CN5Zr6 [P-3m1] by PET-OMat-S (machine-learned potential) (remark: without LO-TO splitting) => top optical phonon 572 cm⁻¹
AlV3 [P4/mmm], (100) plane strained biaxially by -1.6% by MACE-MPA-0 (machine-learned potential) (remark: without LO-TO splitting) => top optical phonon 297 cm⁻¹
Cd3HgS3Te [P3m1] by Stillinger-Weber (force field) (remark: without LO-TO splitting) => top optical phonon 363 cm⁻¹
AsLa2Se [P4/mmm] by PET-OMat-S (machine-learned potential) (remark: without LO-TO splitting) => top optical phonon 170 cm⁻¹
RbSrTlCl6 [P312] by DFT (r2SCAN) (remark: without LO-TO splitting) => top optical phonon 241 cm⁻¹
Ag2Cl6Zr [R-3], (0001) plane strained biaxially by -2% by r2SCAN+D3(BJ) (remark: without LO-TO splitting) => top optical phonon 330 cm⁻¹
PbSnTe2 [R3m], +2.4% uniaxial strain along [1-100], other dimensions held by DFT (PBEsol) (remark: without LO-TO splitting) => top optical phonon 126 cm⁻¹ [measured: unstrained Pb0.5Sn0.5Te (alloy, cubic rocksalt, Fm-3m): highest zone-centre phonon 41.13 cm⁻¹ (300 K, inelastic neutron scattering)]
KLaTe2 [R3m] by PET-MAD-S 1.6 (machine-learned potential) (remark: without LO-TO splitting) => top optical phonon 138 cm⁻¹